rhombohedral silver bismuth disulfide (AgBiS2) (R-3m) by DFT-HSE06 -> calculated minimum direct energy gap 1.86 eV, calculated band gap in the presence of spin-orbit coupling 0.68 eV [experimental value: AgBiS2 (alloy, Fm-3m): band gap 0.79 eV (photothermal deflection spectroscopy)]
MgCN2 (I-42d) by DFT-HSE06 -> calculated minimum direct energy gap 5.18 eV, theoretical density 3.55 g/cm^3, signed distance to the hull of all other phases (positive above) 508 meV per atom